Computed values

Calculations on neutral Cu at an interstitial site (Cu_i) in common salt (NaCl) (32-atom supercell, Na-rich conditions) with GGA-PBEsol (remark: doubtful: it includes the strain energy of another functional's geometry) yield a defect formation enthalpy ΔH_f of 3.9 eV. Calculations on the (010) surface of HfTiSi2 (Pmc2_1) (t_film = 5.1 Å) with DFT-LDA yield an E_vac − E_F of 4.1 eV. Calculations on a Sn-on-In substitution (SnIn) (site 1 of 2) in In3GaAl2Sb6 (P-4m2) (1/6 substitution) with GGA-PBEsol (remark: doubtful) yield a substitutional energy of 0.7 eV. As measured, ZnSe (F-43m) has a volume of 22.55 Å³/atom (diffraction). Calculations on zinc-blende ZnSe (F-43m) with GGA-PBEsol yield a volume of 22 A^3/atom. Calculations on Hf2TiSe6 (P-3m1) with PBE+D3(BJ) yield a unit-cell edge length a of 3.648 angstrom and a lattice parameter c of 17.97 angstrom. With GGA-PBE, we obtain for the (100) surface of titanium(IV) oxide-B (t_film = 17.6 Å) a mean nearest-neighbor separation of 1.856 angstrom, a film thickness measured between the outermost atomic centers of 16.05 angstrom and a smallest interatomic separation of 1.735 angstrom. With GGA-PBE, we obtain for Hf3Ti2NbN6 (Pm) a unit-cell edge length a of 3.061 angstrom, a lattice parameter b of 5.375 angstrom and a lattice parameter c of 8.095 angstrom. With PET-OMAD-S (machine-learned potential), we obtain for the (001) surface of pseudobrookite-type magnesium dititanate (t_film = 10.1 Å) a specific surface energy of 1.3 J m⁻². Calculations on Cu2InAl3 (Fmm2) with PET-OMat-S (machine-learned potential) (remark: without LO-TO splitting) yield a top zone-centre optical mode of 273 cm-1. Calculations on the (010) surface of OsPtO4 (Cmmm) (t_film = 12.9 Å) with GGA-PBE yield a specific surface energy of 0.8 J m⁻². Calculations on SnSi3C2Ge2 (P3m1) with GGA-PBE yield a unit-cell edge length a of 3.643 angstrom and a lattice parameter c of 12.07 angstrom. Calculations on the (110) surface of B2 CoFe (Pm-3m) (8.0 Å film) with GGA-PBE yield a density of states at the Fermi level of 0.674 states/eV per atom, a spin polarization ratio near the Fermi energy of -55.12 % and a largest on-site spin moment of 2.913 μ_B. With GGA-PBEsol, we obtain for Ta4Fe4BiSb3 (P-43m) a TaFeSb–TaFeBi mixing energy (F-43m endmembers as reference) of 3.776 meV atom⁻¹. Calculations on a two-dimensional structure of Bi3SbO2S4 with SevenNet-l3i5 (machine-learned potential) yield a formation energy per atom of -0.6 eV/atom. Calculations on a neutral Si vacancy in WGeSi (I4mm) (27-atom cell, from the pure elements) with GGA-PBE yield a defect formation enthalpy ΔH_f of 1.6 eV. Calculations on a slab cut parallel to the (100) plane of Fe2Ni3 (~7 Å slab cut parallel to {211} of the cubic parent structure, with Pt occupying the outermost Ni sites) with GGA-PBE yield a total magnetic moment per atom of 1.5 μ_B/atom. Calculations on the (11-20) surface of Si3CGe2 (P3m1) (t_film = 7.3 Å) with GGA-PBE yield an E_vac − E_F of 4.6 eV. Calculations on a two-dimensional structure of CuSnO2 (P4mm) (2 layers thick) with r2SCAN+D3(BJ) (remark: doubtful) yield an E_vac − E_F of 5.2 eV. With GGA-PBE, we obtain for YGaScInN4 (Pmm2) a volume of 12 A^3/atom. Calculations on the (110) surface of ZrTiN2 (P4/mmm) (4.5 Å film) with PET-MAD-S 1.6 (machine-learned potential) yield a specific surface energy of 1.5 J m⁻². With GGA-PBE, we obtain for the (110) surface of L10 PtZn (P4/mmm) (t_film = 10.2 Å) (remark: doubtful) a near-Fermi-level density of states (DOS, window half-width ≈ 0.2 eV) of 0.347 states/eV per atom. With rev-vdW-DF2, we obtain for a neutral Hf-site vacancy (VHf) in HfZrSe3Te (P3m1) (24-atom simulation cell, with respect to the elemental phases) a defect formation enthalpy ΔH_f of 4.7 eV. Calculations on a two-dimensional structure of Si4H with HSE06@PBE yield an E_vac − E_VBM of 5.1 eV. When SiO2 (quartz, P3121) is measured, the mean surface energy is 0.78 J/m² (powder). With PW91, we obtain for the (0001) surface of α-quartz silicon(IV) oxide (t_film = 7.3 Å) (remark: doubtful: it includes the strain energy of another functional's geometry) a specific surface energy of 2.2 J m⁻².